Task: estimate the revPBE result for rhombohedral Zr2CSi (space group R-3m).
Answer: density of states within about 0.2 eV of the Fermi level 0.369 states/eV per atom and mean Fermi velocity 5.488 10⁵ m/s

Q: What does LDA give for rhombohedral PbSiPAs (space group R3m) (under 4 GPa pressure) (remark: doubtful)?
A: The density of states within about 0.2 eV of the Fermi level is 0.270 states/eV per atom.

Task: estimate the LDA result for hexagonal MnCoGe (space group P63/mmc) ((0001) in-plane biaxial strain of +2%, no out-of-plane cell relaxation).
Answer: net moment 1.07 μB/atom
In the lab, MnCoGe (hexagonal Ni2In-type, P63/mmc) shows a saturation moment per atom of 0.9267 μB (literature measurement).

Task: estimate the PET-MAD-S 1.6 (machine-learned potential) result for Sr2AlTaO6 (space group P4/mmm) (-2% biaxial strain in the (001) plane).
Answer: volume 11.7 Å³/atom

Task: estimate the rev-vdW-DF2 result for trigonal In2Al4N5Sb (space group P3m1) (under 2 GPa pressure).
Answer: lattice constant a 3.184 Å, lattice constant c 19.39 Å, density 5.162 g/cm³, mean distance to the nearest neighbour 2.017 Å, shortest distance from In to its first shell of neighbours 2.063 Å and longest distance from In to its first shell of neighbours 2.257 Å

Task: estimate the r²SCAN+rVV10 result for orthorhombic PbGeO3 (space group Cmcm).
Answer: bulk modulus 123 GPa
In the lab, PbGeO3 (Pm-3m) shows a bulk modulus of 196 GPa (powder, Birch-Murnaghan fit to diamond-anvil-cell P-V data).

Task: estimate the GFN1-xTB (tight binding) result for hexagonal ZrMoS4 (space group P-6m2) (uniaxial strain ε = +1.6% along [0001]) (remark: doubtful: it relaxed to a cell whose proportions differ from the given one's by over 8%).
Answer: volume 19.7 Å³/atom

Task: estimate the r²SCAN result for ferruccite (NaBF4).
Answer: calculated smallest direct gap 9.383 eV

Task: estimate the r²SCAN result for trigonal Nb6CN2 (space group P312).
Answer: density of states within about 0.2 eV of the Fermi level 0.310 states/eV per atom

Task: estimate the LDA result for a 2D sheet of SnMoS4.
Answer: work function 6.16 eV

Q: What does MACE-MPA-0 (machine-learned potential) give for trigonal Mg2ZnO3 (space group P-3m1) ((0001)-plane biaxial strain: +1.2%)?
A: The energy relative to the unstrained cell is 3.005 meV/atom and the mean in-plane stress, positive in tension is 3.999 GPa.

Q: What does rev-vdW-DF2 give for orthorhombic NbW2ReS8 (space group Pmm2)?
A: The volume is 17.9 Å³/atom.

Task: estimate the r²SCAN result for a 2D sheet of NbSe2 (biaxially strained in plane by +1.5%) (remark: without LO-TO splitting).
Answer: top optical phonon 282 cm-1

Task: estimate the PBE result for tetragonal Ca2FeVO6 (space group P4/mmm).
Answer: calculated band gap 0.00 eV

Q: What does PBEsol give for tetragonal AgHg2N (space group P4/mmm) (remark: without LO-TO splitting)?
A: The top optical phonon is 540 cm-1.

Q: What does PBE give for monoclinic ordered In0.875Ga0.125As (space group Pm) ((001)-plane biaxial strain: -0.75%)?
A: The energy relative to the unstrained cell is 1.076 meV/atom and the mean in-plane stress, positive in tension is -0.812 GPa.

Task: estimate the LDA result for VNiTa2Si2 (space group Amm2) (at 6 GPa).
Answer: volume 13.3 Å³/atom

Task: estimate the PBEsol result for β-Sn (space group I41/amd).
Answer: volume 26.9 Å³/atom
Experimentally, it has a volume of 27.05 Å³/atom (diffraction).

Q: What does PBE0 give for tetragonal Tl4PbTe3 (space group I4/mcm) ((001)-plane biaxial strain: +2.25%)?
A: The calculated smallest direct gap is 1.353 eV.
In the lab, unstrained Tl4PbTe3 (tetragonal, I4/mcm) shows a band gap of 0.19 eV (single crystal, ellipsometry / UV-vis diffuse reflectance).

Task: estimate the PBEsol result for monoclinic ordered PdNiGe0.75Si1.25 (space group Pm).
Answer: volume 13.7 Å³/atom

Q: What does MACE-MPA-0+D3(BJ) (machine-learned potential) give for hexagonal ordered YIn0.5Ga0.5Se3 (space group P-6m2)?
A: The bulk modulus is 61 GPa.

Q: What does PET-OMat-S (machine-learned potential) give for monoclinic YSc7N8 (space group P2/m)?
A: The bulk modulus is 187 GPa.

Task: estimate the PBE result for orthorhombic K2S3 (space group Pnma) (remark: doubtful: it includes the strain energy of another functional's geometry).
Answer: energy of formation -0.78 eV/atom
In the lab, K2S3 (Cmc21) shows a formation enthalpy of -467.3 kJ/mol (powder, 298.15 K, National Bureau of Standards selected value from evaluated thermochemical measurements).

Task: estimate the PBE result for ZnTe ((111)-plane biaxial strain: +2%).
Answer: volume 30.4 Å³/atom
Experiment gives unstrained ZnTe (F-43m) a volume of 28.22 Å³/atom (diffraction).